Computed values

Crystal  Symmetry  System  experimental value  Theory  Remark  Result
MnNi5RhTa  Pmmm  -0.8% uniaxial deformation along [010]  -  r2SCAN  -  a-axis lattice constant 3.672 Å; unit-cell edge length b 5.095 Å; c-axis length 5.169 Å; D_calc 10.86 g/cm3; mean NN distance 2.514 Å; minimum first-shell distance around Mn 2.547 Å
C2CaO6Pb  R-3  -  -  TM  -  reciprocal of the direction-averaged inverse hole effective mass 2.895 m0; median energy of optical excitations 7.633 eV
Ir3O8W  Immm  -  -  HSE06  -  enthalpy of formation -1.12 eV/atom
Ag5SrY4  P4/mmm  -  -  r2SCAN  -  V/N 24.8 Å3/atom
CdClI  P21/m  -  -  r²SCAN+rVV10  -  calculated smallest direct gap 2.930 eV
Ni12AlAs3  P4/mmm  -  -  vdW-DF-C09  doubtful: it includes the strain energy of another functional's geometry  enthalpy of formation -0.22 eV/atom
O49Zr27  P3m1  +1.6% isotropic strain within the (11-20) plane  -  r2SCAN  -  ΔE vs. the undeformed cell 6.412 meV/atom; mean in-plane stress σ∥ (positive = tensile) 5.398 GPa
Pt7Ti  P-6m2  -  -  PBEsol  -  min. optical phonon freq. at Γ (imag. as negative) 46.15 cm-1
AgAuBr6  P312  -  -  rMS-RPBEl  -  calculated bandgap 0.19 eV
Al7Nb2Ni2Ta  Cm  +3% uniaxial deformation along [010]  -  r2SCAN  -  density of states N(E) averaged over approximately EF ± 0.4 eV 0.583 states/eV per atom; ΔE vs. the undeformed cell 9.825 meV/atom; σ_uniaxial (tensile > 0) 6.987 GPa
Mn4Co3Fe  P4/mmm  -  -  LDA  -  bulk modulus B 253 GPa
CSbV6  R-3  -  -  HISS  -  density of states N(E) averaged over approximately EF ± 0.2 eV 0.486 states/eV per atom
CoFe4Ni3  P4mm  +3% isotropic strain within the (100) plane  -  PBEsol  -  mean in-plane stress σ∥ (positive = tensile) 11.59 GPa
H6MnNaPb  F-43m  -  -  PBEsol  -  V/N 10.2 Å3/atom
tetragonal N3Nb4  -  +0.75% uniaxial deformation along [110]  -  PBEsol  -  V/N 11.7 Å3/atom
CH3Br  Cmc21  -  -  r²SCAN+D3(BJ)  -  calculated bandgap 5.04 eV
RaSSrTe  P2/m  ordered, space group Pm, 67% unlike pairs  -  PBEsol  -  V/N 35.9 Å3/atom
C20H16Br2  P-1  +0.8% biaxial strain in the (001) plane  unstrained C20H16Br2 (P-1): volume 10.60 Å³/atom (133 K, diffraction)  HSE06+D3  -  V/N 10.8 Å3/atom
Co7Au  Fm-3m  -  -  WC  -  density of states N(E) averaged over approximately EF ± 0.2 eV 1.253 states/eV per atom; spin polarization ratio near the Fermi energy -78.51 %; largest local magnetic moment (spin contribution) 1.746 μ_B
Co4FeZr  F-43m  -2.4% isotropic strain within the (001) plane  -  r2SCAN  -  net magnetic moment μ 1.44 μ_B/atom
FeSbTe  P21/c  -  -  PBEsol+DMFT  -  maximum dynamically screened moment of a d shell in the paramagnetic state 0.062 μ_B; largest unscreened (instantaneous) d-shell local moment 1.651 μ_B
Al4AsIn3Sb6  R3m  -  -  HSE06  -  calculated bandgap 0.42 eV
neon  P63/mmc  -  -  SevenNet-l3i5+D3(BJ) (machine-learned potential)  -  V/N 19.3 Å3/atom
Cu2GeSb2Sr  P-3m1  +2% isotropic strain within the (0001) plane  -  r2SCAN  -  a-axis lattice constant 4.615 Å; c-axis length 7.503 Å; D_calc 6.369 g/cm3; mean NN distance 2.862 Å; minimum first-shell distance around Sr 3.355 Å; maximum distance from Sr to its first-shell neighbors 3.759 Å